With PBEsol+D3(BJ), we obtain for Rb4TeHI (I4mm) a cell volume per atom of 36.5 Å³ per atom.
With hybrid DFT (HSE06), we obtain for wurtzite beryllium sulfide a cell volume per atom of 14.3 Å³ per atom.
With N12, we obtain for MgCdRh2Ge (Cm) a cell volume per atom of 17.0 Å³ per atom.
In the lab, unstrained KNbO3 (P4mm) shows a volume of 12.98 Å³/atom (diffraction). Calculations on rhombohedral potassium niobate (R3m) ((0001) plane strained biaxially by +1%) with DFT (r2SCAN) yield a cell volume per atom of 13.2 Å³ per atom.
Calculations on MgCdZn5Se7 (R3m) with DFT (r2SCAN) yield a cell volume per atom of 24.0 Å³ per atom.
In the lab, CaCrO4 (I41/amd) shows a volume of 13.89 Å³/atom (diffraction). Calculations on chromatite (calcium chromate) with rMS-RPBEl yield a cell volume per atom of 14.7 Å³ per atom.
Calculations on TiZn2Si (P4/mmm) ((001) plane strained biaxially by -1%) with DFT (r2SCAN) yield a cell volume per atom of 13.8 Å³ per atom.
With DFT (PBEsol), we obtain for chalcopyrite CdGeAs2 (I-42d) (at 2 GPa) a cell volume per atom of 24.3 Å³ per atom.
With r2SCAN+D3(BJ)-ATM, we obtain for Zn2ScGa3O8 (R-3m) a cell volume per atom of 10.6 Å³ per atom.
Calculations on TiNb2N (P4/nmm) with TM yield a cell volume per atom of 14.0 Å³ per atom.
Experiment gives unstrained SiC (F-43m) a volume of 10.35 Å³/atom (diffraction). Calculations on 3C-SiC (F-43m) (+4.5% biaxial strain in the (111) plane) with GAM yield a cell volume per atom of 11.1 Å³ per atom.
Calculations on Zr3Sc3Ru2Au4 (I4/mmm) with AM05 yield a cell volume per atom of 18.2 Å³ per atom.
With DFT (LDA), we obtain for InGa2BP4 (R3m) a cell volume per atom of 18.7 Å³ per atom.
Calculations on Al3GaN4 (Amm2) with MACE-MPA-0 (machine-learned potential) yield a cell volume per atom of 11.4 Å³ per atom.
With PET-MAD-S 1.6 (machine-learned potential), we obtain for Rh2ZnIn (P4/mmm) a cell volume per atom of 14.9 Å³ per atom.
Calculations on Sn8PbGe (P4/m) with WC yield a cell volume per atom of 26.9 Å³ per atom.